DFT results

petzite AuAg₃Te₂ by HSE06 with spin-orbit coupling -> calculated electronic band gap 0.52 eV [experiment: band gap = 0.58 eV (cubic petzite, powder, 300 K, UV-Vis-NIR diffuse reflectance)]
Hg₃Sb₂Se₃ (space group R3m) by r2SCAN+D4 -> calculated electronic band gap 0.09 eV
TiTl₂O₅ (space group Pnma) by HSE06 -> calculated electronic band gap 1.92 eV
Mg₂Si₂Te₅S (space group P2) by HSE06 -> calculated electronic band gap 1.71 eV
NbMg₂N₃ (space group Ama2) by DD-r2SCANH with spin-orbit coupling -> calculated electronic band gap 3.26 eV
TiGe2N4 (space group Imma) by HSE06 -> calculated electronic band gap 1.00 eV
BiAtO₂ (space group R-3m) by HSE06 -> calculated electronic band gap 0.00 eV
Si₃BP₅ (space group Cm) by r2SCAN+rVV10 -> calculated electronic band gap 0.09 eV